{"compound": "FeRh3Al4", "space_group": "P4/mmm, tetragonal", "method": "DFT (r2SCAN)", "remark": "the magnetic order is undecided", "magnetic moment per atom [Bohr magnetons per atom]": 0.07}
{"compound": "Zn2TaN3", "space_group": "Cmc2_1, orthorhombic", "method": "DFT (r2SCAN)", "density ρ [g/cm3]": 7.78, "cohesive energy of the solid [eV atom⁻¹]": 4.90}
{"compound": "K3AsS4", "space_group": "I-43m, cubic", "system": "no spin", "method": "HSEsol", "calculated minimum direct band gap [eV]": 3.23, "density ρ [g/cm3]": 2.43}
{"compound": "MoZn5", "space_group": "Cmmm", "method": "DFT (r2SCAN)", "density ρ [g/cm3]": 8.33, "formation energy with respect to competing phases [meV/atom]": 54, "cohesive energy of the solid [eV atom⁻¹]": 2.16, "Fermi-level density of states [per eV per atom]": 0.36}
{"compound": "Ni13ZnGe8", "space_group": "P3_121, trigonal", "method": "DFT (r2SCAN)", "E_form [eV atom⁻¹]": -0.26}
{"compound": "chalcopyrite AgGaS2", "system": "(102) face", "method": "DFT-PBEsol", "surface energy γ [J/m^2]": 0.47}
{"compound": "GdInO3", "space_group": "P6_3cm, hexagonal", "system": "argon at an interstitial site (Ar(i))", "method": "DFT (r2SCAN)", "interstitial argon binding energy [eV]": -4.92, "volume change on inserting one Ar atom [Å3]": 16.5, "change in total magnetization of the cell upon insertion of one Ar atom [Bohr magnetons]": 0.00}
{"compound": "pyrochlore Cd2Ta2O7", "system": "(211) face", "method": "r2SCAN+rVV10", "remark": "a learned potential puts a cut that couldn't be used 0.13 J/m² lower", "electron affinity (semilocal DFT) [eV]": 3.92, "ionization potential (semilocal DFT) [eV]": 6.53}
{"compound": "Hf4Fe4Ge7", "space_group": "I4/mmm", "system": "(100) surface", "method": "DFT (r2SCAN)", "remark": "on the Ge side of (100), nearest to Hf", "dissociation barrier of adsorbed H2O (r2SCAN) [eV]": 0.27, "transition-state (TS) energy for H2O splitting at the r2SCAN level [eV]": -0.919}
{"compound": "Nb4AlSb2", "space_group": "I4/mcm, tetragonal", "method": "DFT (r2SCAN)", "E_form [eV atom⁻¹]": -0.40}
{"compound": "AgV2S4", "space_group": "P3m1, trigonal", "method": "r2SCAN+rVV10", "maximum local magnetic moment [Bohr magnetons]": 0.76, "saturation magnetisation μ_0M_s [T]": 0.00, "magnitude of the spin polarization at the Fermi level [%]": 0.00, "energy of the lowest non-ferromagnetic order relative to the ferromagnetic state [meV per magnetic atom]": -23}
{"compound": "Ba3InO", "space_group": "Pm-3m, cubic", "method": "DFT (r2SCAN)", "maximum local magnetic moment [Bohr magnetons]": 0.31, "saturation magnetisation μ_0M_s [T]": 0.06, "magnitude of the spin polarization at the Fermi level [%]": 42, "energy of the lowest non-ferromagnetic order relative to the ferromagnetic state [meV per magnetic atom]": 7}
{"compound": "YNi4Pt", "space_group": "Cmmm", "method": "DFT (r2SCAN)", "maximum local magnetic moment [Bohr magnetons]": 0.58, "saturation magnetisation μ_0M_s [T]": 0.25, "magnitude of the spin polarization at the Fermi level [%]": 49, "energy of the lowest non-ferromagnetic order relative to the ferromagnetic state [meV per magnetic atom]": 24}
{"compound": "MgNi7B16O32", "space_group": "C2, monoclinic", "method": "r2SCAN+U", "compression modulus [GPa]": 206}
{"compound": "Sc6Rh7Al16", "space_group": "Fm-3m", "method": "DFT (r2SCAN)", "density ρ [g/cm3]": 5.08, "formation energy with respect to competing phases [meV/atom]": 4, "cohesive energy of the solid [eV atom⁻¹]": 5.02, "Fermi-level density of states [per eV per atom]": 0.47}
{"compound": "Ti3Zn3C", "space_group": "Fd-3m, cubic", "method": "DFT (r2SCAN)", "compression modulus [GPa]": 141}
{"compound": "Cu2GeO3", "space_group": "Cc, monoclinic", "method": "hybrid DFT (HSE06)", "calculated minimum direct band gap [eV]": 1.76, "density ρ [g/cm3]": 5.32, "formation energy with respect to competing phases [meV/atom]": 139}
{"compound": "Ruddlesden-Popper Ba2SnO4", "space_group": "I4/mmm", "method": "RPA on RPBE's orbitals, for r2SCAN+rVV10's lowest face", "RPA surface energy [J/m^2]": 0.62}
{"compound": "Ta2Ni3", "space_group": "P4/nmm, tetragonal", "system": "(113) face, no spin", "method": "DFT (r2SCAN)", "surface energy γ [J/m^2]": 2.73}
{"compound": "brownmillerite Sr2In2O5", "space_group": "Ima2, orthorhombic", "system": "temperature: 300", "measured": "volume 15.46 Å³/atom (diffraction)", "method": "self-consistent phonons (a learned potential corrected by r2SCAN, on DFT's structure as the potential relaxed it when warm)", "lowest static mode wavenumber in the superlattice at 300 K from SCPH using an r2SCAN-corrected machine-learned force field [cm-1]": 48, "SCPH static frequency of the lowest cell-doubling phonon at 300 K with an r2SCAN-corrected MLIP [cm-1]": 48, "static frequency of the lowest Γ-point optical phonon at 300 K from SCPH with an r2SCAN-corrected potential [cm-1]": 68, "static frequency of the lowest zone-center optical phonon, if polar, at 300 K (SCPH, r2SCAN-corrected potential) [cm-1]": 68, "anharmonicity measure σ including zero-point motion at 300 K from SCPH with an r2SCAN-corrected potential": 0.23, "volume at 300 K from SCPH with an r2SCAN-corrected machine-learned potential [Å3/atom]": 15.79}
{"compound": "trirutile MgTa2O6", "method": "DD-r2SCANH with spin-orbit coupling", "difference between the lowest direct and fundamental band gaps (E_dir − Eg) in DD-r2SCANH [eV]": 0.04}
{"compound": "pyrochlore Nd2Ru2O7", "system": "(211) face", "method": "DFT (r2SCAN)", "remark": "may be polar", "surface energy γ [J/m^2]": 1.57}
{"compound": "MgIn2Te4", "space_group": "I-4, tetragonal", "system": "(100) face", "method": "r2SCAN+rVV10", "surface energy γ [J/m^2]": 0.52}
{"compound": "Sr5Al9", "space_group": "R-3m", "system": "(0001) surface", "method": "DFT (r2SCAN)", "work function φ [eV]": 2.47}
{"compound": "tapiolite-(Mn) (MnTa2O6)", "method": "r2SCAN+U+rVV10", "shear modulus G [GPa]": 88, "tensile modulus [GPa]": 231}
{"compound": "Cu4SbP10", "space_group": "R3m, rhombohedral", "system": "(10-11) face", "method": "the study of adsorption in HSE06 (starting from r2SCAN's structures)", "adsorption energy E_ads of H at the HSE06 level [eV]": -0.254, "CO adsorption energy (HSE06) [eV]": -0.74, "difference in adsorption energy (H minus CO) at the HSE06 level [eV]": 0.49}
{"compound": "MgGa(HPO4)(PO4)·2H2O", "space_group": "P2_1, monoclinic", "method": "r2SCAN+rVV10", "E_form [eV atom⁻¹]": -1.99}
{"compound": "LaAu6Ga4", "space_group": "P-6m2, hexagonal", "system": "neutral gallium vacancy (VGa), Ga-rich", "method": "DFT (r2SCAN)", "defect formation energy [eV]": 0.92}
{"compound": "Sr2Cu3Sn5", "space_group": "Ibam, orthorhombic", "method": "DFT (r2SCAN)", "density ρ [g/cm3]": 6.72, "formation energy with respect to competing phases [meV/atom]": 29, "cohesive energy of the solid [eV atom⁻¹]": 3.50, "Fermi-level density of states [per eV per atom]": 0.36}
{"compound": "NaBa3O", "space_group": "P63/mmc", "method": "DFT (r2SCAN)", "E_form [eV atom⁻¹]": -1.05}
{"compound": "Ba2Ni3N2", "space_group": "Aea2, orthorhombic", "method": "DFT (r2SCAN)", "shear modulus G [GPa]": 26, "tensile modulus [GPa]": 71}
{"compound": "Mg2HgF6", "space_group": "P-31m", "method": "r2SCAN+rVV10", "volume [Å3/atom]": 12.5}